First-principles data

compound  symmetry  theory  cell volume per atom [A^3/atom]  experiment
Ca₂PtGe₂Si  Fmmm  r2SCAN  21.6  -
Ca₆Rh₂Au  Immm  r2SCAN  27.1  -
Pt₄ZnSi₃  Pm  r2SCAN  15.1  -
RbHC₄O₄Cl₆  C2/c  r²SCAN+rVV10  18.0  -
PbGd2I2  P-3m1  r²SCAN+rVV10  36.4  -
La₂YCo₂  C2/c  r2SCAN  25.4  -
Cm₄Zr₃TiO₁₄  R-3m  r2SCAN  13.5  -
TaMo₅  Cmmm  r2SCAN  16.0  -
RbFeCrF₆  C2  r²SCAN+U  16.8  -
RhSi₂  Cmce  r2SCAN  14.4  -
Ba₂Cu₃  R-3m  r2SCAN  28.7  -
C₈H₁₃CuN₅O₇  P-1  r²SCAN+rVV10  8.9  -
zinc aluminum selenide  Pm  r²SCAN+rVV10  23.9  ZnAl2Se4 (I-4): volume 23.58 Å³/atom (diffraction)
GdDyCCl₂  P3m1  r²SCAN+rVV10  22.0  -
PON₃F₂  P-1  r²SCAN+rVV10  13.3  -
MgZn₂CrN₄  Pmn2₁  r2SCAN  11.5  -
CaMgZn₁₁  C2/m  r2SCAN  15.9  -
Sr₂MgIrGa₂  Ibam  r2SCAN  25.1  -
Cr₄AlC₂P  P-6m2  r2SCAN  11.2  -
ordered SnTe₀.₈Se₀.₂  I4/mmm  r²SCAN+rVV10  30.8  -
Mg₂IrPt₉  P4/mmm  r2SCAN  15.1  -
La₂Ni₃Zn₂  C2/m  r2SCAN  19.9  -
Tl2HgSnCl4  C2/m  r²SCAN+rVV10  29.0  -
TaNb2O7F  Cmmm  r2SCAN  12.1  -